First-principles data

F₂HfO₂Rb₂ in #139 by HSE06 → V/N 18 Å³ per atom
PdAsP in P213 by r2SCAN → compression modulus 136 GPa
Pr2O3 in P63/mmc by r2SCAN → V/N 16 Å³ per atom [lab value: Pr2O3 (P321): volume 15.40 Å³/atom (diffraction)]
YVO4 in I41/amd by r2SCAN+U → ΔH_f -3.2 eV atom⁻¹
Rb2AsTe3 in P-1 by r2SCAN+rVV10 → density ρ 4.48 g/cc, ΔE vs. competing phases 65 meV per atom, cohesive energy per atom 2.70 eV atom⁻¹
CuLi₃Se₄Si in #215 by HSE06 → V/N 20 Å³ per atom
CoGeLa₂O₆ in #14 by r2SCAN → V/N 12 Å³ per atom
AsLaORh in #129 by PBE → density ρ 7.51 g/cc, ΔE vs. competing phases -71 meV per atom, cohesive energy per atom 5.99 eV atom⁻¹, N(E_F) 0.61 per eV per atom
BaMg(CO3)2 in R-3m by r2SCAN → density ρ 3.86 g/cc, ΔE vs. competing phases 2 meV per atom, cohesive energy per atom 5.93 eV atom⁻¹ [lab value: BaMg(CO3)2 (norsethite): density 3.838 g/cm³ (298 K, X-ray cell volume)]
Fe₂O₅P in #15 by PBE0 → net spin moment 0.0 μB/atom
Co₇W₆ in #166 by r2SCAN → V/N 13 Å³ per atom
TmCuS2 in Pnma by r2SCANh (remark: 4f levels left out) → calculated minimum direct band gap 2.71 eV
AsV₂ in #59 by r2SCAN → density ρ 6.77 g/cc, ΔE vs. competing phases 0 meV per atom, cohesive energy per atom 4.64 eV atom⁻¹, N(E_F) 0.50 per eV per atom [lab value: AsV2 (phase not stated): density 6.39 g/cm³]
Li3SiO4 in Pm by a learned potential, on a structure that the potential relaxed and DFT didn't → equilibrium volume V_0 from ML force field relaxation only (no DFT relaxation) 9.65 Å³ per atom, MLIP formation energy (MLIP-relaxed structure, no DFT relaxation) -2.477 eV atom⁻¹, ΔE_MLIP vs. competing phases (MLIP-relaxed, not DFT-relaxed) 114 meV per atom
F₁₂LiNi₃ in #1 by r2SCAN+U → V/N 10 Å³ per atom
Be₃Co₂Ru₄V₃ in #156 by r2SCAN → V/N 11 Å³ per atom